crystal; space group; case; observed; functional; volume [Å³/atom]
CMoN5Nb5; P3m1, #156; 8 GPa; -; PBEsol; 10.3
CoF3K; P4/mmm, #123; -; CoF3K (Pm-3m): volume 13.49 Å³/atom (diffraction); MACE-MPA-0 (machine-learned potential); 14.3
NSiTaZr; R3m, #160; -; -; PBE; 14.8
orthorhombic CaCl2; Pnnm, #58; -; volume 28.09 Å³/atom (diffraction); PBEsol; 27.3